With SCAN+rVV10, we obtain for trigonal HfP$_2$O$_6$ClF (space group P3m1, No. 156) a formation energy of -2.85 eV/atom.
Calculations on the monoclinic Y$_6$BSe$_3$S$_2$(010) surface (space group C2/m, No. 12) (film thickness 11.7 Å) with rev-vdW-DF2 yield a calculated bandgap energy of 0.00 eV.
Calculations on the (010) surface of KLi2As (space group Pmmn) (9.9 Å film) with GGA-PBEsol yield a CBM depth below vacuum of 2.10 eV.
Calculations on the (100) surface of TiV2Mn (space group Immm) (4.4 Å film) with SevenNet-0 (machine-learned potential) yield a surface energy σ of 2.79 J/m^2.
With LDA, we obtain for the point defect $\mathrm{Se_{P}}$ in trigonal U$_2$PN$_2$ (space group P-3m1, No. 164) (substituted fraction x = 1/6) (remark: doubtful: it includes the strain energy of another functional's geometry) a substitution energy E$_{sub}$ of -0.49 eV.
With HSE12, we obtain for orthorhombic Ta$_6$MoW$_4$Co (space group Imm2, No. 44) a DOS within ~0.4 eV of E$_F$ of 0.441 states/eV per atom and an excess enthalpy over a mechanical mixture of Immm Ta$_6$Mo$_5$Co and Immm Ta$_6$W$_5$Co of 6.835 meV/atom.
With r²SCAN, we obtain for antiperovskite Ba$_3$SnO (space group Pm-3m, No. 221) a cell volume per atom of 32.6 Å^3/atom. Experiment gives it a volume of 32.34 Å³/atom (diffraction).
Calculations on the point defect $\mathrm{Sn_{In}}$ in tetragonal InAl$_3$P$_4$ (space group P-4m2, No. 115) (substituted fraction x = 1/4) with r²SCAN yield an a of 3.943 Å, a cell length c of 11.17 Å, a mean dopant–neighbour distance over the 4 closest atoms of 2.566 Å and a relative variation of the volume per atom of 0.175 %.
With vdW-DF2, we obtain for monoclinic La$_8$Al$_2$Sb$_2$SeS$_3$ (space group C2/m, No. 12) (remark: doubtful: it includes the strain energy of another functional's geometry) an excess enthalpy over a mechanical mixture of P2/m La$_4$AlSbSe$_2$ and P2/m La$_4$AlSbS$_2$ of 0.082 meV/atom.
Calculations on the point defect $\mathrm{V_{W}}^{0}$ in rhombohedral Ta$_3$W (space group R-3m, No. 166) (cell size N$_{atoms}$ = 32) with HSE yield a DOS within ~0.4 eV of E$_F$ of 0.846 states/eV per atom.
Calculations on the tetragonal VNi$_2$Zn(110) surface (space group P4/mmm, No. 123) (film thickness 7.2 Å) with HISS yield a calculated bandgap energy of 0.00 eV.
With r²SCAN, we obtain for a neutral N vacancy (next to 2 Ga and 2 In) in In3Ga2AlN6 (space group P2) (24-atom cell) an average outward relaxation of the first-neighbor shell around the defect of -0.041 Å and a largest displacement of a host atom of 0.209 Å.
Calculations on the point defect $\mathrm{Te_{i}}^{0}$ in monoclinic Ge$_7$S$_2$SeTe$_4$ (space group Cm, No. 8) (42-atom host supercell, chemical potentials taken from the elemental phases) with rev-vdW-DF2 (remark: doubtful: it includes the strain energy of another functional's geometry) yield an E$_f$ of 3.36 eV.
With r²SCAN, we obtain for the point defect $\mathrm{Cd_{Ga}}$ in tetragonal Mg$_4$In$_5$Ga (space group P4/mmm, No. 123) (substituted fraction x = 1/4) (remark: doubtful) a substitution energy E$_{sub}$ of -0.16 eV.
Calculations on the orthorhombic Ta$_3$Nb$_2$Fe(100) surface (space group Cmmm, No. 65) (film thickness 9.0 Å) with GGA-PBEsol yield a surface energy σ of 2.49 J/m^2.
Calculations on the point defect $\mathrm{V_{Pt}}^{0}$ (next to 8 Al and 2 Cu) in orthorhombic IrPt$_2$CuAl$_8$ (space group C222, No. 21) (cell size N$_{atoms}$ = 36) with r2SCAN+SOC yield a DOS within ~0.4 eV of E$_F$ of 0.382 states/eV per atom.
Calculations on the point defect $\mathrm{Zn_{Ni}}$ in rhombohedral MgNi$_2$In$_4$ (space group R-3m, No. 166) (substituted fraction x = 1/8) with r²SCAN yield an a of 4.345 Å, a cell length c of 27.00 Å, a mean dopant–neighbour distance over the 8 closest atoms of 2.774 Å and a relative variation of the volume per atom of 1.578 %.
Calculations on a nanosheet of monoclinic ScBiSb$_2$Se$_6$ (space group Cm, No. 8) (thickness of 2 layers) with SG4 yield a calculated direct band gap of 0.677 eV.
With PET-OMat-S (machine-learned potential), we obtain for Ir5Pd (space group P4/mmm) a cell volume per atom of 14.6 Å^3/atom.
With BEEF-vdW, we obtain for Ti5Ga2N3 (space group R-3m) a DOS within ~0.4 eV of E$_F$ of 0.474 states/eV per atom.
Calculations on a neutral Co vacancy (site 1 of 3) in Mn6Co5Pt (space group Immm) (24-atom cell, from the pure elements) with PET-OMat-S (machine-learned potential) yield an E$_f$ of 1.48 eV.
With r²SCAN, we obtain for Si substituting for Al (5-fold site) in CaZn2Al2 (space group Cmme) (1 in 12) an a of 5.883 Å, a lattice parameter b of 5.895 Å, a cell length c of 10.99 Å, a mean dopant–neighbour distance over the 5 closest atoms of 2.484 Å and a relative variation of the volume per atom of -0.851 %.
Calculations on the point defect $\mathrm{V_{Rh}}^{0}$ (next to 12 Rh) in tetragonal FeRh$_4$ (space group I4/mmm, No. 139) (cell size N$_{atoms}$ = 25) with r²SCAN (remark: not the ground state) yield a DOS within ~0.4 eV of E$_F$ of 1.234 states/eV per atom, a spin polarisation of the electronic states near the Fermi level of -4.97 % and a largest local magnetic moment (spin contribution) of 3.304 μ_B.
With GGA-PBEsol, we obtain for the (100) surface of PrMn2Ge2 (space group I4/mmm) (3.9 Å film) a surface energy σ of 1.79 J/m^2.